Simulation summary

Crystal; Symmetry; System; Functional; Aggregate compressional wave velocity VP [km/s]; S-wave velocity of the polycrystalline material [km/s]; θD from the mean sound velocity [K]; observed
AlBP2; P-4m2; -2.25% biaxial strain in the (110) plane; PBEsol; 9.169; 5.262; 701.2; -
half-Heusler MgCuBi; F-43m; -; PET-OMAD-S (machine-learned potential); 3.573; 1.967; 236.0; -
GaBNP; P3m1; -3% biaxial strain in the (0001) plane; PBEsol; 8.911; 5.196; 769.2; -
ZnO; F-43m; +1% biaxial strain in the (111) plane; PBEsol; 5.837; 2.662; 391.2; "unstrained ZnO (P63mc): longitudinal speed of sound = 6350 m/s; unstrained ZnO (wurtzite, P63mc): Debye temperature = 400 K (300 K); unstrained ZnO (zincite, P63mc): transverse speed of sound = 2.95 km/s"
ZnIn2; Fm-3m; -; PET-OMat-S (machine-learned potential); 2.600; 0.961; 111.5; -
SnOS; P213; -; PET-OMAD-S (machine-learned potential); 4.886; 2.130; 286.7; -
rock-salt calcium sulfide; -; -; LDA; 6.795; 4.041; 478.9; -
vacancy-ordered double perovskite rubidium hexachloroplatinate; Fm-3m; on the lattice of Cs2PtCl6; PET-MAD-S 1.6 (machine-learned potential); 2.019; 1.235; 129.7; -
Zr2N2S; P-3m1; +2% biaxial strain in the (0001) plane; PBEsol; 6.827; 3.815; 517.5; -
rock-salt CsF; Fm-3m; -; PET-OMAD-S (machine-learned potential); 2.909; 1.519; 170.2; Debye temperature = 245 K (from measurements near half the Debye temperature)
NaZn3; Pm-3m; -; PBEsol; 3.578; 1.833; 238.0; -
cubic strontium fluoride; Fm-3m; -; PET-OMAD-S (machine-learned potential); 5.267; 2.848; 376.3; longitudinal speed of sound = 5.248 km/s (fluorite, 295 K, Hill average of single-crystal constants, ultrasonic pulse), transverse speed of sound = 2.856 km/s (fluorite, 295 K, Hill average of single-crystal constants, ultrasonic pulse), Debye temperature = 380 K (from elastic constants, ultrasonic elastic constants at low temperature)
cesium auride (CsAu); Pm-3m; +0.5% biaxial strain in the (001) plane; PBEsol; 1.845; 1.035; 104.0; unstrained CsAu (CsCl type, Pm-3m): Debye temperature = 72 K (4.2 K, from recoil-free fraction relative to metallic Au, at 1 bar, 197Au Mössbauer spectroscopy)
TiNiSi; F-43m; -; PET-OMAD-S (machine-learned potential); 7.293; 4.256; 582.7; -
rock-salt vanadium carbide; -; -; PET-OMAD-S (machine-learned potential); 9.316; 5.441; 872.9; -
cubic Laves phase SrPd2; Fd-3m; -; PET-OMAD-S (machine-learned potential); 4.021; 2.035; 251.9; -
BaCd; Pm-3m; -; PET-OMAD-S (machine-learned potential); 2.647; 1.500; 150.7; -
β-lithium aluminide; Fd-3m; -; PET-OMAD-S (machine-learned potential); 7.096; 4.248; 558.2; -
CrW3; Fm-3m; -; PBEsol; 5.412; 2.897; 393.4; -
Al3GaP4; P-43m; -; PBEsol; 7.321; 4.121; 499.7; -
Ca3NGe; Pm-3m; -; PET-OMAD-S (machine-learned potential); 6.004; 3.651; 432.1; -
fluorite cadmium fluoride; -; at 2.5 GPa; PET-OMAD-S (machine-learned potential); 4.910; 2.130; 306.6; "CdF2 (Fm-3m) at ambient pressure: Debye temperature = 328 K; CdF2 (fluorite, Fm-3m) at ambient pressure: longitudinal speed of sound = 4.838 km/s (295 K, Hill average of single-crystal constants, ultrasonic pulse), transverse speed of sound = 2.26 km/s (295 K, Hill average of single-crystal constants, ultrasonic pulse)"
TiMo; Pm-3m; -; EAM (force field); 6.327; 3.425; 448.1; -
B1 scandium antimonide; -; -; PET-OMAD-S (machine-learned potential); 4.533; 2.533; 289.3; -
fluorite-type AuIn2; -; -; PET-OMAD-S (machine-learned potential); 2.946; 1.226; 144.6; Debye temperature = 187 K (CaF2 type, calorimetric, from 1.4-4.2 K heat capacity, low-temperature calorimetry)
zinc silicon nitride (ZnSiN2); R-3m; +3% uniaxial strain along [1-100]; PBEsol; 8.177; 4.497; 726.0; -
RhGa; P213; -; PBEsol; 5.349; 2.692; 374.1; -
body-centered cubic niobium; -; at 6 GPa; PET-OMAD-S (machine-learned potential); 4.703; 1.665; 219.6; "Nb (Im-3m) at ambient pressure: longitudinal speed of sound = 5068 m/s (293 K), Debye temperature = 275 K (low-temperature value); Nb (bcc, Im-3m) at ambient pressure: transverse speed of sound = 2100 m/s"
half-Heusler magnesium silver antimonide; -; -; PET-OMAD-S (machine-learned potential); 3.632; 1.564; 186.2; MgAgSb (I-4c2): longitudinal speed of sound = 3.36 km/s, transverse speed of sound = 1.715 km/s
ordered Mg0.5Hg0.5S; P-4m2; -1% biaxial strain in the (001) plane; PBEsol; 4.019; 1.788; 208.9; -
C15 LaPt2; -; -; PET-OMAD-S (machine-learned potential); 3.833; 1.937; 239.8; Debye temperature = 236 K
C15 LaMg2; Fd-3m; -; PET-MAD-S 1.6 (machine-learned potential); 3.958; 2.287; 248.9; -